Simulation summary

* Ac1 Pt1 [Pm-3m]: PBE volume 27.2 Å^3/atom
* Ba2 I5 Li1 [I4/mcm]: r2SCAN+rVV10 volume 46.0 Å^3/atom
* cristobalite-type BAsO4 [I-4]: r2SCAN volume 11.4 Å^3/atom [expt.: volume 11.26 Å³/atom (diffraction)]
* LiBeN [P4/nmm]: r2SCAN volume 7.2 Å^3/atom [expt.: LiBeN (P21/c): volume 8.58 Å³/atom (diffraction)]
* ScCo2SiC [Cmcm]: r2SCAN volume 11.9 Å^3/atom
* Li2CaCu3 [P6/mmm]: r2SCAN volume 15.9 Å^3/atom
* Ag2 Cl6 Hf1 [P-31m]: PBEsol volume 23.3 Å^3/atom
* V2Si [I422]: r2SCAN volume 13.3 Å^3/atom
* Mg2InNbO6 [R3]: r2SCAN+rVV10 volume 11.2 Å^3/atom
* Na2Al2O(BO3)2 [P-31c]: r2SCAN volume 11.8 Å^3/atom [expt.: volume 11.78 Å³/atom (diffraction)]
* As1 Ni3 Si5 [Imm2]: r2SCAN volume 13.7 Å^3/atom
* BaAgGe [Immm]: PBE volume 29.5 Å^3/atom
* Al1 Pt2 Zr1 [P63/mmc]: r2SCAN volume 17.2 Å^3/atom
* Ir3 Lu1 [Pm-3m]: PBE volume 16.2 Å^3/atom
* Au1 Bi1 Ra1 [P63/mmc]: r2SCAN+rVV10 volume 34.2 Å^3/atom
* Nb2 O9 Rb8 [P-1]: r2SCAN volume 22.8 Å^3/atom
* Al1 Be4 Li1 N4 [C2/m]: r2SCAN volume 6.9 Å^3/atom
* WMoO6 [P21/m], no spin: r2SCAN+rVV10 volume 13.5 Å^3/atom
* Ba4 O6 Pt1 [R-3c]: r2SCAN volume 17.5 Å^3/atom [expt.: volume 17.26 Å³/atom (diffraction)]
* F4 La1 Tl1 [P4/mmm]: r2SCAN volume 18.4 Å^3/atom
* As1 Cd1 K1 [P4/nmm]: r2SCAN volume 27.6 Å^3/atom
* HgAs2O3 [P6/mmm]: r2SCAN+rVV10 volume 21.6 Å^3/atom
* As2 Cs2 Pd1 [Cmcm]: r2SCAN+rVV10 volume 33.1 Å^3/atom
* K2Te2S [Cc]: r2SCAN volume 34.3 Å^3/atom